Simulation summary

DFT (PBE) gives the lead nickel chloride PbNiCl4 (C2/m) (-4.5% equibiaxial strain in (100), other strain components zero) a largest local spin magnetic moment μ_spin of 1.454 Bohr magnetons.
PBE+U predicts that VBi4Al7O18 (P2) has a largest local spin magnetic moment μ_spin of 1.880 Bohr magnetons.
DFT-LDA predicts that NaCrO2 (sodium chromite) (C2/m) has a largest local spin magnetic moment μ_spin of 2.571 Bohr magnetons.
DFT-LDA predicts that Lu2MnGeTe5 (P3m1) (on the lattice of Sc2MnGeTe5) has a largest local spin magnetic moment μ_spin of 3.962 Bohr magnetons.
r2SCAN meta-GGA gives Eu3 F2 In2 O5 (I4/mmm) (at the lattice parameters of Ba3In2O5F2) a largest local spin magnetic moment μ_spin of 6.924 Bohr magnetons.
DFT (PBE) gives the calcium nickel germanide Ca3Ni4Ge4 (I-43m) a largest local spin magnetic moment μ_spin of 0.000 Bohr magnetons.
HSE06 hybrid DFT gives PbVS3 (P63/mmc) a largest local spin magnetic moment μ_spin of 1.447 Bohr magnetons.
DFT-LDA gives the scandium nickel antimonide ScNiSb (F-43m) (at the lattice parameters of ScPtSb) a largest local spin magnetic moment μ_spin of 0.000 Bohr magnetons.
DFT (PBEsol) predicts that the hafnium vanadium oxide HfVO4 (P2_1/c) (under uniaxial strain of +1.6% in the [010] direction) has a largest local spin magnetic moment μ_spin of 0.986 Bohr magnetons, a strain energy per atom of 1.265 meV atom⁻¹ and a stress along the uniaxial loading direction (positive for tension) of 2.436 GPa.
rSCAN gives rhombohedral BiFeO3 (R3c) (+2% uniaxial strain along [0001]) (remark: not the ground state) a largest local spin magnetic moment μ_spin of 4.119 Bohr magnetons, a strain energy per atom of 1.781 meV atom⁻¹ and a stress along the uniaxial loading direction (positive for tension) of 2.468 GPa. Experimentally, BiFeO3 (R3c) has an ordered moment of 3.9 μB (for Fe, give or take 0.2, including the spin that spreads onto neighbouring oxygen, at 5 K, by inelastic neutron scattering, on a single crystal).
PBE+U gives Ruddlesden–Popper gadolinium titanium oxysulfide a largest local spin magnetic moment μ_spin of 6.860 Bohr magnetons.
PBE+U predicts that the lead iron tantalum oxide Pb2FeTa6O18 (Cm) has a largest local spin magnetic moment μ_spin of 3.740 Bohr magnetons.
rVV10 predicts that C2 Fe1 N2 S2 (P-1) (+1.6% equibiaxial strain in (001), other strain components zero) has a largest local spin magnetic moment μ_spin of 1.615 Bohr magnetons, a strain energy per atom of 2.971 meV atom⁻¹ and a mean in-plane normal stress in the tension-positive convention of 1.844 GPa. In experiments on unstrained C2 Fe1 N2 S2 (C2/m), the ordered moment is 4.95 μB (for Fe, 10 K, neutron powder diffraction).
PBE+U predicts that Li2FeBO4 (Pc) has a largest local spin magnetic moment μ_spin of 4.220 Bohr magnetons.
r2SCAN meta-GGA gives Sr5Fe2BiO10 (I4/mmm) a largest local spin magnetic moment μ_spin of 3.760 Bohr magnetons.
DFT (PBE) predicts that BaCaMn2O6 (P-6m2) (on the lattice of BaSrMn2O6) has a largest local spin magnetic moment μ_spin of 2.728 Bohr magnetons.
MS2 predicts that an atomically thin sheet of CrCl3 (chromium(III) chloride) (-1.5% equibiaxial in-plane strain) has a largest local spin magnetic moment μ_spin of 2.687 Bohr magnetons.
DFT (PBE) predicts that Mo3Ni3C (Fd-3m) has a largest local spin magnetic moment μ_spin of 0.000 Bohr magnetons.
PBE+U predicts that layered Li2MnO3 (C2/m) has a largest local spin magnetic moment μ_spin of 2.919 Bohr magnetons. Experiment gives it an ordered moment of 2.29 μB (monoclinic layered honeycomb, single crystal, for Mn, 10 K, single-crystal neutron diffraction).
LDA+U predicts that the titanium chromium iodide TiCrI6 (R3) has a largest local spin magnetic moment μ_spin of 3.529 Bohr magnetons.
r2SCAN meta-GGA gives the silver chromium oxide Ag3CrO3 (P4_2/mnm) a largest local spin magnetic moment μ_spin of 2.850 Bohr magnetons.
PBE+U predicts that the lithium zinc chromium fluoride LiZnCrF6 (P-31c) has a largest local spin magnetic moment μ_spin of 2.910 Bohr magnetons.
DFT (PBEsol) gives the lithium cobalt chloride Li2CoCl4 (Cmmm) (-3% isotropic strain within the (001) plane) a largest local spin magnetic moment μ_spin of 2.440 Bohr magnetons. In the lab, unstrained Li2CoCl4 (Cmmm) shows an ordered moment of 2.1 μB (for Co, 1.5 K, zero-field neutron powder diffraction).
PBE+U predicts that the manganese niobium vanadium oxide MnNbVO6 (R3) has a largest local spin magnetic moment μ_spin of 4.650 Bohr magnetons.
DFT-LDA gives Mo1 S2 Se2 V1 (P3m1) (+1.2% isotropic strain within the (0001) plane) a largest local spin magnetic moment μ_spin of 0.762 Bohr magnetons.
SCAN predicts that FeOCl (iron oxychloride) (P2/c) has a largest local spin magnetic moment μ_spin of 3.948 Bohr magnetons.
DFT-LDA gives VCl3 (vanadium(III) chloride) (R-3) (+1% isotropic strain within the (0001) plane) (remark: not the ground state) a largest local spin magnetic moment μ_spin of 1.718 Bohr magnetons.
DFT (PBEsol) gives the silver chromium hafnium sulfide AgCrHfS4 (P2/m) a largest local spin magnetic moment μ_spin of 2.764 Bohr magnetons.
r2SCAN meta-GGA gives Cu2FeSnS4 (CFTS) (Fmm2) a largest local spin magnetic moment μ_spin of 3.103 Bohr magnetons.
DFT (PBE) gives intermetallic La3Fe2NiZn (Amm2) a largest local spin magnetic moment μ_spin of 1.990 Bohr magnetons.
rev-vdW-DF2 gives MnCl2 (manganese(II) chloride) (P-3m1) (at the lattice parameters of NiCl2) a largest local spin magnetic moment μ_spin of 4.388 Bohr magnetons.
DFT (PBEsol) predicts that ilmenite-type manganese metastannate (R-3) (-3% isotropic strain within the (0001) plane) has a largest local spin magnetic moment μ_spin of 3.964 Bohr magnetons, a strain energy per atom of 20.17 meV atom⁻¹ and a mean in-plane normal stress in the tension-positive convention of -9.094 GPa.